Simulation summary

compound; space group; system; functional; remark; result; experiment
Ca2 La1 Nb1 O6; #146; -; HSE06; -; "theoretical widest DOS gap near the Fermi level EF 5.425 eV; theoretical HOMO-LUMO gap 5.425 eV"; -
chalcopyrite silver aluminum disulfide; -; calcium replacing silver, 1 in 8; HSE06; -; "theoretical widest DOS gap near the Fermi level EF 2.953 eV; theoretical HOMO-LUMO gap 0.000 eV"; undoped AgAlS2 (chalcopyrite, I-42d): band gap 3.13 eV
As3 Cs1 Mg4; #123; -; HSE06; -; "theoretical widest DOS gap near the Fermi level EF 1.830 eV; theoretical HOMO-LUMO gap 1.830 eV"; -
Mn1 O4 Pd1; #14; neutral vacant oxygen site (next to 2 Mn and 1 Pd), 36-atom cell; r²SCAN; -; "theoretical widest DOS gap near the Fermi level EF 0.313 eV; theoretical HOMO-LUMO gap 0.313 eV"; -
alpha-germanium monotelluride; #160; titanium replacing germanium, 1 in 16; DD-r²SCANH; -; "theoretical widest DOS gap near the Fermi level EF 0.508 eV; theoretical HOMO-LUMO gap 0.508 eV; net μ_spin per cell 2 Bohr magnetons; maximum local spin moment 1.527 Bohr magnetons"; undoped GeTe (distorted rock salt, R3m): band gap 0.6 eV
I2 O1 Th1; #160; neutral vacant iodine site (site 2 of 2), 28-atom cell; HSE06+D3(BJ); -; "theoretical widest DOS gap near the Fermi level EF 2.178 eV; maximum local spin moment 0.044 Bohr magnetons"; -
SnGe4S4Te; Cm; -; HSE03; doubtful: this method may have relaxed the cell to another structure than the given one; "theoretical widest DOS gap near the Fermi level EF 0.204 eV; theoretical HOMO-LUMO gap 0.204 eV"; -
Hf3PtSe8; P-3m1; neutral Pt vacancy, 48-atom cell; HSE06+D3(BJ); -; "theoretical widest DOS gap near the Fermi level EF 0.705 eV; theoretical HOMO-LUMO gap 0.000 eV"; -
H6 Li1 Na1 Si1; #149; neutral vacant lithium site, 72-atom cell; DD-RSH-CAM; -; "theoretical widest DOS gap near the Fermi level EF 3.149 eV; theoretical HOMO-LUMO gap 0.000 eV; net μ_spin per cell 1 Bohr magnetons; maximum local spin moment 0.052 Bohr magnetons"; -
Ga1 In3 S4; #6; neutral vacant indium site (site 1 of 3), 32-atom cell; r²SCAN; -; "theoretical widest DOS gap near the Fermi level EF 0.765 eV; theoretical HOMO-LUMO gap 0.518 eV"; -
Hg3 Mg1 S4; #215; copper replacing magnesium, 1 in 4; HSE06; -; "theoretical widest DOS gap near the Fermi level EF 1.004 eV; theoretical HOMO-LUMO gap 0.000 eV"; -
delafossite copper(I) gallium oxide; -; -; HSE06; -; "theoretical widest DOS gap near the Fermi level EF 2.406 eV; theoretical HOMO-LUMO gap 2.406 eV"; band gap 2.55 eV (powder, optical absorption)